DFT results

| compound | space group | system | method | remark | result | measured |
|---|---|---|---|---|---|---|
| K3P4F3 | P2/m, No. 10 | - | DFT (r2SCAN) | - | volume per atom 18 Å³/atom | - |
| Y2O2Te | I4/mmm, No. 139 | - | DFT (r2SCAN) | - | volume per atom 19 Å³/atom | - |
| TiK2O2S | C2/c, No. 15 | - | hybrid DFT (HSE06) | - | volume per atom 20 Å³/atom | - |
| alpha-Al4SiC4 | - | - | DFT (r2SCAN) | - | theoretical Eg 0.6 eV | band gap = 2.5 eV (hexagonal wurtzite-type Al4SiC4, phase modulated spectroscopic ellipsometry) |
| SnBa | Cmcm, No. 63 | - | DFT (r2SCAN) | - | lowest principal value of ρe-ph at 300 K from the r2SCAN functional 38.81 uOhm cm; ρ_max/ρ_min over crystal directions in r2SCAN 7.85; phonon contribution to the electrical resistivity at 77 K (Ziman formula) 14.46 uOhm cm; phonon-limited temperature coefficient of resistivity α (r2SCAN, 300 K) 0.34 % per K; electron transport lifetime τtr at 300 K (Drude model, r2SCAN) 26.8 fs; plasma energy ħω_p (r2SCAN) 1.64 eV | - |
| SnAlAgSe4 | I-4, No. 82 | - | DFT (r2SCAN) | - | mass density 4.94 g/cc; decomposition energy ΔEd (compound minus competing phases) 7 meV per atom; E_coh 3.43 eV per atom | - |
| ZnAlSbSe | Pmm2 | - | hybrid DFT (HSE06) | - | E_form -0.6 eV per atom | - |
| Pd4PbAs3 | Imm2 | - | r2SCAN, from the optical spectrum | - | plasma frequency of the conduction electrons 4.15 eV | - |
| LuAuGe | P63mc | - | isotropic Eliashberg theory in PBEsol | - | isotropic Migdal–Eliashberg critical temperature 0.0 K | - |
| Sr3Cu3Zn | R3m | - | DFT (r2SCAN) | - | mass density 4.39 g/cc; decomposition energy ΔEd (compound minus competing phases) 21 meV per atom; E_coh 2.75 eV per atom; total density of states (TDOS) at EF 0.57 per eV per atom | - |
| ZrGeO3 | R-3, No. 148 | - | DFT (r2SCAN) | - | effective mass of electrons 1.44 m_0 | - |
| SrGeS2 | C2/m, No. 12 | temperature: 300 | Boltzmann equation in PET-MAD (on a structure that the potential relaxed and DFT didn't) | - | average κL at 300 K (MLIP, BTE) 3.60 W/m·K; maximum directional lattice thermal conductivity κ_lat at T = 300 K (BTE with MLIP force constants) 5.20 W/m·K; lattice contribution to the thermal conductivity at 300 K, minimized over direction (Boltzmann equation, ML interatomic potential) 2.00 W/m·K; κL anisotropy (max/min) at 300 K from the phonon BTE with an ML potential 2.63; κL,avg (300 K, isotopically pure, BTE, MLIP) 3.60 W/m·K; mean frequency-normalised phonon linewidth at 300 K from MLIP-based Boltzmann transport 2.0 % | - |
| NASICON-type NaTi2As3O12 | - | - | r2SCAN with independent particles and HSE06's gap, at long wavelengths | - | static birefringence Δn (IPA) 0.001; static refractive index in the independent-particle approximation 1.83 | - |
| RhSb | Pnma | - | r2SCAN+rVV10 | - | mass density 10.13 g/cc; decomposition energy ΔEd (compound minus competing phases) -76 meV per atom; E_coh 4.84 eV per atom; total density of states (TDOS) at EF 0.36 per eV per atom | density = 10.27 g/cm³ (X-ray density) |
| PaKF6 | R-3, No. 148 | - | DFT (r2SCAN) | - | maximum phonon frequency ω_max at the Gamma point (no NAC) 590 cm-1; differential Raman cross-section per unit volume of the most intense peak between 120 and 400 cm⁻¹ 31.1 10⁻⁹ per cm and steradian; total Raman efficiency S_tot in the 120–400 cm⁻¹ window without LO lines 59.2 10⁻⁹ per cm and steradian; integrated intensity of the strongest Raman peak between 120 and 400 cm⁻¹ relative to the whole spectrum 21 % | - |
| KAsF6 | R3m, No. 160 | - | r2SCAN+rVV10 | - | mass density 2.94 g/cc; E_coh 3.81 eV per atom | - |
| Tc5Si3 | I4/mcm, No. 140 | - | r2SCAN, from the Fermi surface | - | mean free-carrier plasma frequency ωpl 2.92 eV | - |
| Lu3ScPb2Te2 | R-3m | - | DFT (r2SCAN) | - | mass density 9.10 g/cc; decomposition energy ΔEd (compound minus competing phases) 28 meV per atom; E_coh 4.37 eV per atom; total density of states (TDOS) at EF 0.15 per eV per atom | - |
| Co2SrGeSi | I4mm, No. 107 | - | DFT (PBEsol) | - | lowest principal resistivity ρ_min at 300 K (phonon scattering only) 12.72 uOhm cm; electrical resistivity anisotropy ratio (max/min) 1.68; phonon contribution to the electrical resistivity at 77 K (Ziman formula) 2.67 uOhm cm; phonon-limited temperature coefficient of resistivity α (300 K) 0.37 % per K; Drude relaxation time at 300 K 22.0 fs; PBEsol plasma energy 3.58 eV | - |
| HgAl2Te4 | I-4 | - | DFT (r2SCAN) | - | high-frequency dielectric constant ε∞ (r2SCAN) 8.28 | - |
| SnSr3Se2S2 | Fmm2, No. 42 | - | hybrid DFT (HSE06) | - | theoretical smallest direct gap 1.71 eV; theoretical Eg (with SOC) 1.57 eV; mass density 4.36 g/cc; decomposition energy ΔEd (compound minus competing phases) 30 meV per atom | - |
| Rb2Sn2O3 | R-3m | - | DFT (r2SCAN) | without LO-TO splitting | highest phonon wavenumber at q = 0 (without LO–TO splitting) 697 cm-1 | - |
| LiAu3Al4Ge | Imm2 | wavelength: 633, thickness: 10 | DFT (PBEsol) | - | minimum plasma energy over polarizations 5.57 eV; ratio of the second-largest to the largest principal plasma energy 0.95; reflectivity R(λ = 633 nm) 67 %; plasmonic FOM (−Re ε/Im ε) at 633 nm 0.92; lightness in CIE L*a*b* colour space 81; a* (CIE 1976 L*a*b*) 6 | - |
| LaRh4H6 | P-6m2 | - | DFT (r2SCAN) | - | volume per atom 10 Å³/atom | - |
| PtNdAsO | P4/nmm, No. 129 | - | r2SCAN+rVV10 | 4f moments left out | net spin moment 0.0 Bohr magnetons per atom | - |
| Li4P | I41/amd, No. 141 | - | DFT (r2SCAN) | - | maximum on-site magnetic moment 0.08 μ_B; magnetisation μ0M 0.10 T; unsigned degree of spin polarisation at EF 18 %; energetic preference for ferromagnetism over the lowest-lying alternative ordering 38 meV per magnetic atom | - |
| Bi4Cl3F | Cm | - | r2SCAN+D4 | - | E_form -0.9 eV per atom | - |
| MgCa3Si2 | Pmc21, No. 26 | - | r2SCAN+rVV10 | - | electron density-of-states effective mass 1.12 m_0; smallest principal value of the conduction-band effective mass tensor 0.29 m_0; effective electron mass mn* in the direction of largest mass 2.93 m_0; interband spacing to the next-higher band at the electron band edge 0.68 eV; density of states effective mass of holes mdh 0.54 m_0; minimum eigenvalue of the hole effective-mass tensor 0.17 m_0 | - |
| Au2CaSi2 | I4/mmm, No. 139 | - | DFT (r2SCAN) | - | mass density 8.63 g/cc; E_coh 4.16 eV per atom; total density of states (TDOS) at EF 0.26 per eV per atom | - |
| In3Ta3O12B2 | P-62m, No. 189 | - | r2SCAN+rVV10 with independent particles and HSE06's gap, at long wavelengths | - | static birefringence Δn (IPA) 0.031; static refractive index in the independent-particle approximation 2.28 | - |
| ilmenite SnZnO3 | - | - | DFT (r2SCAN) | - | volume per atom 11 Å³/atom | - |
| W2Nb2MgO12 | R3, No. 146 | - | DFT (r2SCAN) | - | static dielectric constant κ 116 | - |